At the GGA-PBE level, wurtzite-stannite Cu2MgSiS4 shows a theoretical smallest valence-to-conduction band separation at the same k-point of 1.62 eV. Experiment gives it a band gap of 3.2 eV (powder, UV/Vis/NIR diffuse reflectance).
According to r²SCAN, Sr3MoO6 (P21/c) has a theoretical smallest valence-to-conduction band separation at the same k-point of 2.87 eV.